Calculated properties

DFT-HSE06 run on Tl4Ge7S3 (P-3m1) finished: computed band gap = 0.70 eV
DFT-HSE06 run on BaBe2As2 (I4/mmm) finished: computed band gap = 0.66 eV
DD-r²SCANH with spin-orbit coupling run on CaAs2O6 (P63/mcm) finished: computed band gap = 7.33 eV
r²SCAN+rVV10 run on HgBe3F6 (R3m) finished: computed band gap = 4.05 eV
DFT-HSE06 run on Be2BPN4 (Pmn21) finished: computed band gap = 6.11 eV
DFT-HSE06 run on Cs2PbGe (I-4c2) finished: computed band gap = 1.21 eV
DFT-r2SCAN run on TlGeTaO5 (C2/c) finished: computed band gap = 2.03 eV
DFT-HSE06 run on monoclinic Gd2MoO6 finished: computed band gap = 3.46 eV; vs experiment: band gap = 3.28 eV (powder, absorption edge from reflection spectrum)
DFT-r2SCAN run on Cu3Sb (P63/mmc) finished: computed band gap = 0.00 eV
DFT-HSE06 run on GeSbPSe (R3m) finished: computed band gap = 0.00 eV
DFT-HSE06 run on Cd2SeS (P3m1) finished: computed band gap = 1.70 eV
DFT-HSE06 run on columbite-type SnO2 finished: computed band gap = 3.21 eV; vs experiment: SnO2 (Pbcn): band gap = 3.74 eV (film, optical transmission)
DFT-HSE06 run on V2O5 (Fdd2) finished: computed band gap = 4.17 eV; vs experiment: V2O5 (Pmmn): band gap = 2.35 eV
DFT-HSE06 run on CaZnPt2O6 (Cmmm) finished: computed band gap = 1.64 eV
DFT-HSE06 run on MgAl2SiP4 (Pmn21) finished: computed band gap = 2.43 eV
DFT-HSE06 run on NaBiSnB12C7N12H16 (P1) finished: computed band gap = 0.70 eV